TaNb (010) surface in Cmmm, 9.3 Å film | optB88-vdW (remark: doubtful: it includes the strain energy of another functional's geometry) | E_surf 2.40 J/m²
SnSi2CGe2 in Cm | PBE+D3(BJ) | electronic DOS in a window of about ±0.2 eV centered on the Fermi energy 0.167 states/eV per atom
TiTaRu2 (110) surface in P4/mmm, 4.4 Å film | PBE | workfunction 4.30 eV
PtGe2 in Pnnm, (010) surface, 9.3 Å film | PBEsol | workfunction 4.71 eV
CoAl6 in I4/mmm, (100) surface, 4.2 Å film | PBEsol | electronic DOS in a window of about ±0.2 eV centered on the Fermi energy 0.706 states/eV per atom
GaP (110) surface, 9.7 Å film | LDA | ionization potential 5.51 eV; vs lab value: ionisation energy 5.95 eV ((110) face)
hexagonal GeO2 (0001) surface, 9.5 Å film | rSCAN | electron affinity 4.77 eV
NiSi, (100)-oriented film, about 8 Å thick | LDA | workfunction 5.03 eV
BN, selenium on the nitrogen site (Se_N) in a sheet, 1 in 16 | PBE (remark: doubtful) | electron affinity 2.60 eV
211 MAX phase V2AlC, neutral aluminum-on-vanadium antisite defect (Al_V), 32-atom cell, from the pure elements | PBE (remark: doubtful: it includes the strain energy of another functional's geometry) | defect formation enthalpy ΔHf 1.53 eV
Sc2Ta2GaAs in F222, (110) surface, 9.1 Å film | r2SCAN | calculated bandgap energy 0.00 eV
PbGeCSi in R3m | AM05 | electronic DOS in a window of about ±0.4 eV centered on the Fermi energy 0.110 states/eV per atom
Mn2Fe3 in C2/m | MEAM (force field) (remark: without LO-TO splitting) | maximum zone-center phonon frequency (no LO-TO splitting) 265 1/cm
GeSnO4 (010) surface in Cmmm, 10.0 Å film | MACE-MPA-0 (machine-learned potential) | E_surf 1.09 J/m²
In4AlGaP3As3 in Cm | PET-OMat-S (machine-learned potential) | atomic volume 26.0 Å3/atom
Cs2LiInCl6 in Fm-3m | PBEsol | atomic volume 26.7 Å3/atom; vs lab value: Cs2LiInCl6 (R-3m): volume 28.02 Å³/atom (diffraction)